Calculated properties

We ran DFT-HSE06 on Ti2SeS3 [Cm] and found that its calculated E_gap is 0.21 eV.

When HfNi4Ga3 [P4/mmm] is calculated with DFT-r2SCAN, the calculated E_gap is 0.00 eV.

We ran DFT-r2SCAN on K2W2O7 [I4/mmm] and found that its calculated E_gap is 0.87 eV.

When Na3MnCl6 [P21/c] is calculated with r2SCAN+U, the calculated E_gap is 0.75 eV.

When PbThI6 [P-31c] is calculated with DFT-HSE06, the calculated E_gap is 2.94 eV.

We ran r2SCAN+rVV10 on carobbiite (KF) (treated as non-magnetic) and found that its calculated E_gap is 6.92 eV. In experiments on KF (NaCl structure, Fm-3m), the band gap is 11.0 eV (approximate value).

We ran GW (G₀W₀@r2SCAN) on RbPt2Se3 [R-3m] and found that its calculated E_gap is 1.74 eV.

When BaF2 [P-62m] is calculated with DFT-r2SCAN, the calculated E_gap is 7.09 eV. Measurements on BaF2 (Fm-3m) find a band gap of 10.6 eV (probably a direct gap, at 298 K, by two-photon absorption).

We ran DFT-r2SCAN on NaLuW2O8 [I-4] and found that its calculated E_gap is 4.17 eV.

When KAgF2 [P4/mmm] is calculated with DFT-HSE06, the calculated E_gap is 3.32 eV.

We ran DFT-PBE on ScNiP [P63/mmc] and found that its calculated E_gap is 0.00 eV.

When BeSiF6 [R-3] is calculated with r2SCAN0, the calculated E_gap is 12.87 eV.

When Pd2PtS6 [P-1] is calculated with HSE06+D3, the calculated E_gap is 1.47 eV.

When SiBr3 [C2/m] is calculated with DFT-HSE06, the calculated E_gap is 5.15 eV.

When RaCa(CO3)F2 [P63/mmc] is calculated with DFT-PBEsol, the calculated E_gap is 4.87 eV.

When CaZnOS [P63mc] is calculated with DFT-HSE06, the calculated E_gap is 4.04 eV. As measured, CaZnOS (P63mc) has a band gap of 3.7 eV (hexagonal).

When La2PdO2S2 [Immm] is calculated with DFT-HSE06, the calculated E_gap is 1.99 eV.

We ran DFT-HSE06 on Sm2O3 [R-3c] (remark: 4f levels left out) and found that its calculated E_gap is 5.47 eV. As measured, Sm2O3 (phase not stated) has a band gap of 5.0 eV.

When Li3AuO [Pm-3m] is calculated with r2SCANh, the calculated E_gap is 1.57 eV.

When Ba2CdH6 [I4/mmm] is calculated with DFT-HSE06, the calculated E_gap is 2.18 eV.

When Li3AlH6 [Pnn2] is calculated with DFT-HSE06, the calculated E_gap is 5.04 eV.

We ran DFT-r2SCAN on CsTaB2O6 [Pmn21] and found that its calculated E_gap is 3.96 eV.

When Cs4Pb3P4S15 [P1] is calculated with DFT-r2SCAN, the calculated E_gap is 2.53 eV.

We ran DFT-HSE06 on Li4SbS2I3 [P21] and found that its calculated E_gap is 2.67 eV.

When Tl2HgHfSe4 [I-42m] is calculated with DFT-HSE06, the calculated E_gap is 1.67 eV.

When MnCl [R-3m] is calculated with PBE0, the calculated E_gap is 2.80 eV.

When LuAgMg3S5 [Cm] is calculated with HSEsol, the calculated E_gap is 2.83 eV.

We ran G0W0 with spin-orbit coupling on Sn2SeS3 [Pm] and found that its calculated E_gap is 1.98 eV.

When NaSi2N3 [Cmc21] is calculated with DFT-HSE06, the calculated E_gap is 5.76 eV.

We ran DFT-HSE06 on KNiAuF6 [I-4m2] and found that its calculated E_gap is 2.64 eV.

When PdPtBr8 [I-4] is calculated with DFT-HSE06, the calculated E_gap is 1.43 eV.

We ran DFT-HSE06 on Lu3SbF12 [P3m1] and found that its calculated E_gap is 6.04 eV.